Simulation summary

According to GGA-PBE, Ni2KP4 (space group Fddd, orthorhombic) has a lattice constant a of 5.219 Å, a lattice constant b of 9.619 Å and a lattice constant c of 19.03 Å.
According to GGA-PBE, IGZO (space group R3m, rhombohedral) ([11-20] axis strained by +1%, remaining dimensions unchanged) (remark: doubtful) has a hole mass (harmonic mean over directions) of 0.967 m_e.
At the HSE06@PBE level, Sr3Zr2SnO9 (space group P4/mmm) shows a calculated band gap of 4.6 eV.
At the TPSS level, Al2CuRuNi2 (space group P-4m2, tetragonal) (at p = 5 GPa) shows a density of states within about 0.2 eV of the Fermi level of 0.789 states/eV per atom.
At the WC level, Ta2AuLiO6 (space group R3, rhombohedral) shows a hole mass (harmonic mean over directions) of 1.370 m_e.
At the PET-MAD-S 1.6 (machine-learned potential) level, Zn2CdTe3 (space group P3m1, trigonal) shows a volume of 31 Å³/atom.
According to GGA-PBEsol, GeSiS4 (space group I-4, tetragonal) has a volume of 23 Å³/atom.
According to r²SCAN, HfCo2PdSi4 (space group Pm) has a volume of 14 Å³/atom.
According to GGA-PBEsol, AlGaN2 (space group P2/m, monoclinic) has a volume of 9 Å³/atom.
At the GGA-PBE level, Mg2ZnO3 (space group P-3m1) shows a hole mass (harmonic mean over directions) of 1.076 m_e.
Measurements on GaSb (F-43m) find a density of 5.619 g/cm³ (single crystal, 293 K). According to GGA-PBEsol, cubic gallium antimonide (remark: doubtful) has a density of 5.571 g/cm³.
At the WC level, WHfS4 (space group P-4m2, tetragonal) shows a density of states within about 0.2 eV of the Fermi level of 0.696 states/eV per atom.
Experiment gives CdIn2S4 (spinel, Fd-3m) a band gap of 2.3 eV. At the HSE06@PBE level, cadmium indium sulfide (space group Fmm2, orthorhombic) shows a calculated band gap of 2.3 eV.
At the GGA-PBEsol level, K2PdC2 (space group P-3m1) (-1.5% biaxial strain in the (10-10) plane) (remark: doubtful) shows a static permittivity of 12.
At the HSE06@PBE level, Zn3AgSbO6 (space group R-3c, rhombohedral) shows a calculated band gap of 1.9 eV.
At the GGA-PBEsol level, nickel titanium (space group P-6m2, hexagonal) (constrained to the TiCu lattice) shows a net moment of 0.0 μB/atom.
At the GGA-PBE level, VTa2CN2 (space group Amm2, orthorhombic) shows a volume of 11 Å³/atom.
When unstrained CsCl (Pm-3m) is measured, the band gap is 8.3 eV. According to DFT-LDA, cesium chloride (space group Pm-3m, cubic) (ε_biax = -4.5% in the (110) plane) has a calculated smallest direct gap of 4.723 eV.
At the LAK level, VMoSi2 (space group Cmmm, orthorhombic) (constrained to the TiVSi2 lattice) shows a density of states at the Fermi level of 0.737 states/eV per atom and a mean Fermi velocity of 5.058 10⁵ m/s.
As measured, GaP (P63mc) has a band gap of 2.19 eV (nanostructure, film, 10 K, photoluminescence excitation). At the DFT-LDA level, hexagonal gallium(III) phosphide (-1.6% [0001] uniaxial strain) shows a calculated smallest direct gap of 1.065 eV.
According to MACE-MPA-0 (machine-learned potential), Ga2Ag3Co3 (space group Pmmm, orthorhombic) has a lowest optical phonon at the zone centre (negative if imaginary) of 60.16 cm⁻¹.
According to MACE-MPA-0 (machine-learned potential), delta-Al3Ni2 (space group P-3m1) has a volume of 14 Å³/atom.
At the PET-OMat-S (machine-learned potential) level, L12 GaFe3 (-0.8% [001] uniaxial strain) (remark: without LO-TO splitting) shows a top optical phonon of 278 cm-1.
At the GGA-PBE level, Cd2Zn5O7 (space group R3m) shows an energy of formation of -1.3 eV/atom.